Computed values

compound & space group & case & method & remark & energy of formation [eV/atom] & measured \\
\hline
CrMoB$_3$ & Amm2, #38 & 1/1 SL & PBEsol & - & -0.4 & - \\
LuScH2Br4 & P-3m1 & 2 + 2 superlattice & MS0 & doubtful: it includes the strain energy of another functional's geometry & -1.6 & - \\
Mg2LiY & P4/mmm & 1 + 1 superlattice & HSE06 & - & -0.1 & - \\
PtCu3 & R-3m & - & PBEsol & - & -0.1 & PtCu3 (Pm-3m): formation enthalpy -43.19 kJ/mol (powder, direct synthesis calorimetry) \\
rock-salt NbC & - & - & MS2 & - & -0.6 & formation enthalpy -33.7 kcal/mol (B1, 298 K) \\
Mg2TiNb2In & Cm & 2 + 2 superlattice & PBEsol & - & 0.1 & - \\
ordered CaAlGaSn$_{0.5}$Ge$_{0.5}$ & Cmmm, #65 & 1/1 SL & r2SCAN+D3(BJ) & doubtful: it includes the strain energy of another functional's geometry & -0.2 & - \\
ordered Cd$_{0.5}$Hg$_{0.5}$Se$_{0.5}$S$_{0.5}$ & R3m, #160 & 1/1 SL & PET-OMAD-S (machine-learned potential) & - & -0.3 & - \\
Zr$_2$FeZn & P4/mmm, #123 & - & PBEsol & - & -0.3 & - \\
ZrCl2Br2 & P2/c & - & r2SCAN+D3(BJ) & - & -2.0 & - \\
Fe3CoAl2In2 & P4mm & 2 + 2 superlattice & PBEsol & - & -0.1 & - \\
SrCuGaN & P4/nmm, #129 & - & TPSS & doubtful: it includes the strain energy of another functional's geometry & -0.4 & - \\
CeCuSi & P6$_3$/mmc, #194 & - & HSE06 & - & -0.9 & - \\
Sr2MgH6 & P-3m1 & - & HSE06 & - & -0.5 & - \\
BaPtGaSn2 & I4mm & - & MACE-MPA-0 (machine-learned potential) & - & -0.7 & - \\
Cu6SiGe & P21/m & 2 + 2 superlattice & PBEsol & - & -0.1 & - \\